Mo3ReS6Se2 (Cm), -0.75% biaxial strain in the (100) plane / PBE+D3(BJ) / mean atomic volume: 17.5 A^3/atom
cubic Cs3Sb (Fm-3m) / DFT-r2SCAN / mean atomic volume: 49.2 A^3/atom
MgCdZnTe₃ (P3m1, no. 156), +0.5% (0001) biaxial strain / DFT-PBE (remark: without LO-TO splitting) / highest Γ-point phonon frequency: 254 cm^-1
NbSe₂Br₂ (C2/m, no. 12), +2.4% (001) biaxial strain / DFT-PBE / CBM effective mass: 0.55 mₑ
AgIn (P-6m2), -2% biaxial strain in the (11-20) plane / LDA (VWN) / theoretical band gap: 0.00 eV
ilmenite AgBiO₃ / DFT-r2SCAN / average DOS within approximately ±0.2 eV of the Fermi level: 0.650 states/eV per atom
In₂GaAsSb₂ (Imm2, no. 44), uniaxial [010] strain of +2.25% / PET-OMAD-S+D3(BJ) (machine-learned potential) / strain energy E_s: 2.805 meV atom⁻¹ / stress along the uniaxial loading direction (positive for tension): 1.335 GPa
Zn₈SnSiGe₂ (I4/mmm, no. 139) / optB88-vdW / theoretical band gap: 0.00 eV
PdPtSe₂S₂, two-dimensional (2D) nanosheet, uniaxially strained by +1.5% along a shortest lattice vector / PET-OMAD-S+D3(BJ) (machine-learned potential) / minimum optical phonon frequency ω_min at the Γ point (imaginary modes negative): 95.16 cm^-1
Ga₃Al₂AsSb₄ (Imm2, no. 44) / PW91 / theoretical band gap: 0.42 eV
Nb2ZrN3 (P-3m1) / DFT-PBE / average DOS within approximately ±0.4 eV of the Fermi level: 0.297 states/eV per atom
Li2SnSi (P63/mmc), at 2 GPa / DFT-PBEsol / mean atomic volume: 19.4 A^3/atom
Cd₂AlNbS₆ (R3, no. 146) / HSE06@PBE / theoretical direct band gap: 2.126 eV
MgS (P6₃mc, no. 186) / BLYP+D3 / mean atomic volume: 23.0 A^3/atom; vs expt.: MgS (Fm-3m): volume 17.61 Å³/atom (diffraction)
Al₂O₃ (R3m, no. 160), -1% (0001) biaxial strain / DFT-PBE / CBM effective mass: 0.36 mₑ
ilmenite NaBiO₃ / DFT (LDA) (remark: doubtful) / harmonic mean of the directional hole effective masses: 4.396 mₑ
Ni9GaAl2 (P4/mmm) / SevenNet-l3i5 (machine-learned potential) / mean atomic volume: 11.3 A^3/atom
V2SSe3 (P3m1) / DFT (LDA) / average DOS within approximately ±0.2 eV of the Fermi level: 0.791 states/eV per atom / spin polarization near the Fermi level: -14.92 % / maximum local spin moment: 0.484 Bohr magnetons
Ta₅NbN₆ (Cm, no. 8) / PET-OMat-S (machine-learned potential) / mean atomic volume: 11.6 A^3/atom
Al3GaB2N6 (P1) / DFT-PBE (remark: doubtful: it includes the strain energy of another functional's geometry) / formation enthalpy: -1.06 eV/atom
rutile GeO₂, +1% (001) biaxial strain / DFT-HSE06 / theoretical band gap: 3.08 eV; vs expt.: unstrained GeO2 (rutile, P42/mnm): band gap 4.68 eV (10 K, optical absorption)
NbTiRu₂O₈ (P2/m, no. 10) / DFT-PBEsol / mean distance d_avg of the 6 nearest atoms from the Nb site: 1.995 Å
LiGa2 (P6/mmm) / DFT-PBEsol / B_0: 52 GPa
Bi2ScAlO6 (P-6m2) / SevenNet-0 (machine-learned potential) (remark: without LO-TO splitting) / highest Γ-point phonon frequency: 754 cm^-1